Calculated properties

Ruddlesden-Popper strontium orthotitanate / HSE / calculated least direct gap: 3.71 eV
KLiNb2O4 (P-3m1) / r²SCAN+rVV10 / energy of formation: -2.5 eV/atom
Co3WN5 (cobalt tungsten nitride) (No. 8) / r²SCAN / net moment: 0.0 μB/atom
intermetallic Li3In3Sn5 (11-20) surface (No. 186) / r²SCAN+rVV10 / surface energy: 0.6 J/m2
Ca4HfAs4 (calcium hafnium arsenide) (No. 19) / r²SCAN+rVV10 / density: 4.68 g/cm³ / energy above competing phases: 44 meV/atom / cohesive energy: 4.42 eV/atom
LiBC7 (No. 62) / r²SCAN / energy of formation: -0.1 eV/atom
YFe4Si2 (yttrium iron silicide) (No. 58) / r²SCAN / calculated band gap: 0.0 eV
V4Mn (I4/m) / r²SCAN (remark: the magnetic order is undecided) / largest atomic moment: 0.54 μB / magnetisation: 0.15 T / size of the spin polarisation at Fermi level: 24 % / lead of parallel spins over the best other order: -1 meV per magnetic atom
Fe3Sb2 (iron antimonide) (No. 194) / r²SCAN+rVV10 / calculated band gap: 0.0 eV
Bi2Ca2O2Se3 (No. 12) / r²SCAN / volume: 23 Å³/atom
YMg2O6P (No. 5) / r²SCAN+rVV10 / energy of formation: -3.1 eV/atom
intermetallic LaCo2Cu3 (No. 191), double counting: fixed, bands: pbesol, kelvin: 600 / PBEsol+DMFT at 600 K with a fixed double counting / magnetic ions' share of the states at the poorer edge of the gap by DMFT, taken as 0 if there is no gap or a wide band sets it: 0.00 %
AgIn2O6H4 (001) surface (No. 2) / r²SCAN+rVV10 (remark: perhaps lowered by a distortion) / surface energy: 1.2 J/m2
Fe4Al4Ge (iron aluminum germanide) (No. 83) / r²SCAN / volume: 13 Å³/atom
MgNiFeRuO6 (R3) / r²SCAN / energy above competing phases: 23 meV/atom
CuCaSeF (No. 129) / r²SCAN / density: 5.13 g/cm³ / energy above competing phases: 11 meV/atom / cohesive energy: 4.57 eV/atom
intermetallic Pd5Bi (No. 12) / r²SCAN / density: 12.52 g/cm³ / cohesive energy: 3.99 eV/atom / states at Fermi level: 0.444 per eV per atom
AlNiAsSe (No. 156) / r²SCAN+rVV10 / volume: 19 Å³/atom
FeRuB2O6 (No. 148) / PBEsol+U / electronic permittivity: 5.92 / lowest optical vibration at Γ: 226 cm⁻¹ / highest vibration at Γ, with the longitudinal shift: 1324 cm⁻¹
3R-CaSi2 (R-3m) / r²SCAN+rVV10 / calculated band gap: 0.0 eV; vs measured: band gap 0 eV (3-layer polytype, metallic, no gap)
Fe2IrBe (P42/mmc) / r²SCAN / bulk modulus: 212 GPa
TbInZrS5 (terbium indium zirconium sulfide) (No. 62) / r²SCAN+rVV10 / volume: 24 Å³/atom
intermetallic Hf4Nb2Fe7 (No. 166) / r²SCAN / shear modulus: 82 GPa / Young's modulus: 208 GPa
Cu2O(SO4) (Fddd) / a study of an altermagnet's splitting in HSE06 (with r²SCAN+U's k-mesh correction) (remark: from a coarse k-mesh) / mean altermagnetic splitting in HSE06: 0.077 eV
intermetallic HfMnZn2 (No. 186) / r²SCAN / energy of formation: -0.2 eV/atom
Ba2AsO4F (No. 12) / r²SCAN / volume: 17 Å³/atom
Lu2VO5 (lutetium vanadium oxide) (No. 12) / r²SCAN+U / energy of formation: -3.4 eV/atom
BaGdTe2 (barium gadolinium telluride) (No. 194) / HSE / calculated band gap: 0.0 eV
Nb8V3N12 (niobium vanadium nitride) (No. 162) / r²SCAN / bulk modulus: 291 GPa
intermetallic Mn2Pd (No. 12) / r²SCAN / density: 8.14 g/cm³ / energy above competing phases: 31 meV/atom / cohesive energy: 3.85 eV/atom / states at Fermi level: 0.47 per eV per atom
Fe2O3 (C2/m) / r²SCAN+U+rVV10 / net moment: 0.0 μB/atom; vs measured: Fe2O3 (γ): saturation moment per atom 0.472 μB (4.2 K)
YNiCoO4 (P21/m) / r²SCAN+U / net moment: 0.1 μB/atom